Measurements on RuSi (P213) find a band gap of 0.26 eV (electrical transport). DFT (PBEsol) gives CsCl-type RuSi (compare: structure) a band gap calculated with the PBEsol functional of 0.00 eV.

r2SCAN+rVV10 predicts that Th₅La₂Si₁₂ (space group P6/mmm) has a ΔEf of -0.6 eV/atom.

Our DFT code (rVV10) gives Cd MOF-74 with Mg on 3 of six sites and Cl on its rings a host–guest binding energy for PH₃ of 95.9 kJ/mol, a volumetric mass density of 1.42 g cm⁻³ and a diameter of the largest free sphere (Df) of 9.0 Å.

B3LYP-D3(BJ) predicts that dimethyl(methylthio)borane at 200 °C has an ETS(oxide) of 0.42 eV and a reaction energy on oxide of -0.55 eV.

DFT (PBEsol) predicts that Al₂Ba₃Si₂ (space group Immm) has a mass per unit volume of 4.11 g cm⁻³ and a D(EF) of 0.58 per eV per atom.

r2SCAN+rVV10 gives BaYAgTe3 (space group Cmcm) a computed band gap Eg of 1.0 eV.

As measured, GeO2 (P42/mnm) has a density of 6.239 g/cm³ (α, tetragonal, 293 K) and a cohesive energy of 4.9919 eV per atom (tetragonal, 0 K). r2SCAN+rVV10 gives rutile GeO2 (space group P42/mnm) a mass per unit volume of 6.26 g cm⁻³, an energy above the lowest-energy combination of other phases of -525 meV per atom and a cohesive energy of 5.16 eV/atom.

r2SCAN+rVV10 gives PbRb₂Te₂ (space group Pnma) a ΔEf of -0.9 eV/atom.

VASP (PBEsol with hybrid band edges) gives GaAs (dopant: Be, doping density: 10^18.85/cm³, growth: 800 °C at anion share 0.5) (remark: in holes, at the solubility limit) a doping limit in cm⁻³ (log10) of 19.95.

VASP (PBEsol, Makov-Payne) predicts that fourfold-coordinated vacancy adjacent to Sc in HfO₂ at Δμ(O) = −1 eV has a first-electron relaxation energy of 1.07 eV and a U_eff of 0.408 eV.

r2SCAN+rVV10 gives the AlAgSeS (11-21) surface (space group P3m1) an E_surf of 0.6 J/m2.

the study of a defect in DD-RSH-CAM (on r2SCAN's structures) predicts that V_Cl in SrRb₂Cl₄ (space group I-42d) has a DD-RSH-CAM depth of the anion-vacancy donor level below the CBM of 1.49 eV, a defect acceptor level above the VBM (DD-RSH-CAM) of 7.56 eV and a min(ET − EV, EC − ET) for the deepest defect level in DD-RSH-CAM of 1.49 eV.